DFT results

Formula; Symmetry; Case; observed; Functional; Remark; Result
CaMgVI6; P312; -; -; r2SCAN+D3(BJ); -; lowest optical phonon at the zone centre (negative if imaginary) 46.81 cm⁻¹
CuAu-ordered CuGaS2; P-4m2, no. 115; -; CuGaS2 (I-42d): electron mass = 0.13 m_e (phase-shift-difference); mBEEF; -; mean electron mass 0.19 m_e
Pd4S; P-421c, no. 114; +1.2% uniaxial strain along [100]; -; DFT-PBEsol; -; computed band gap 0.00 eV
Rb4Au4Se2TeS; Imm2, no. 44; -; -; DFT-r2SCAN; without LO-TO splitting; top optical phonon 321 cm-1
Cs2AlCl5; P4/mmm, no. 123; -; -; DFT-PBEsol; -; energy of formation -1.89 eV/atom
V2AlC MAX phase; P63/mmc, no. 194; -1% biaxial strain in the (10-10) plane; -; vdW-DF-cx; -; "density of states within about 0.2 eV of the Fermi level 0.551 states/eV per atom; energy relative to the unstrained cell 3.106 meV/atom; mean in-plane stress, positive in tension -4.114 GPa"
Mg2NiO3; Immm, no. 71; -; -; PBE0-1/3; -; volume 9.1 Å³/atom
RuIrGa2; Fm-3m, no. 225; -; -; PET-OMAD-S (machine-learned potential); -; "shear modulus (Hill average) 92.98 GPa; Young's modulus (Hill average) 243.9 GPa; elastic constant C11 331.1 GPa; elastic constant C12 158.2 GPa; elastic constant C44 97.60 GPa; Poisson's ratio (Hill average) 0.312"
In6PAs4Sb; P3m1, no. 156; -; -; PET-OMat-S (machine-learned potential); -; "elastic constant C44 18.38 GPa; Poisson's ratio (Hill average) 0.293; Vickers hardness (empirical estimate) 3.355 GPa; longitudinal speed of sound in a polycrystal 3.809 km/s; transverse speed of sound in a polycrystal 2.063 km/s; elastic Debye temperature 219.9 K"
MoSi2-type Ti2Pd; -; -3% biaxial strain in the (100) plane; -; PET-OMat-S (machine-learned potential); -; "energy relative to the unstrained cell 14.40 meV/atom; mean in-plane stress, positive in tension -4.653 GPa"
ZnSiN2; R3m, no. 160; -; -; DFT-PBEsol; without LO-TO splitting; top optical phonon 1005 cm-1
SrZn3Al; I4mm, no. 107; -; -; optB88-vdW; -; computed band gap 0.00 eV
RbKNaRhH6; P3m1; -; -; BLYP; -; computed band gap 2.91 eV
TiCo2Pt; P4/mmm, no. 123; -; -; r2SCAN+rVV10; doubtful; volume 12.8 Å³/atom
Sr2La2O2S3; C2/m; -; -; MACE-MPA-0+D3(BJ) (machine-learned potential); without LO-TO splitting; top optical phonon 524 cm-1
CO2; P42/mnm, no. 136; at 6 GPa; CO2 (Pa-3) at ambient pressure: volume = 14.82 Å³/atom (150 K, diffraction); DFT (LDA); -; volume 9.9 Å³/atom
MnIr8; I4/mmm, no. 139; -; -; MS-PBEl; -; net moment 0.17 μB/atom
MnCuF6; R-3, no. 148; -; -; CHGNet 0.3.0 (machine-learned potential); not the ground state; bulk modulus 35 GPa
Li2SrCaSb2; P-3m1, no. 164; -; -; DFT-PBEsol; without LO-TO splitting; top optical phonon 385 cm-1
Cs2RuZnC6N6; Fm-3m, no. 225; -; -; DFT (LDA); doubtful: it includes the strain energy of another functional's geometry; energy of formation -0.25 eV/atom
K2SeS; P63mc, no. 186; +1.5% biaxial strain in the (0001) plane; -; DFT-PBEsol; doubtful; "mean electronic relative permittivity 3.861; long-wavelength refractive index (mean over directions) 1.965"
SrLuAgSe3; C2/m; -; -; optB88-vdW; -; computed band gap 0.83 eV
Nb2Au3; Immm, no. 71; -; -; DFT-PBEsol; -; energy of formation -0.16 eV/atom
In5P2As3; I-4m2, no. 119; -; -; DFT-PBEsol; without LO-TO splitting; top optical phonon 308 cm-1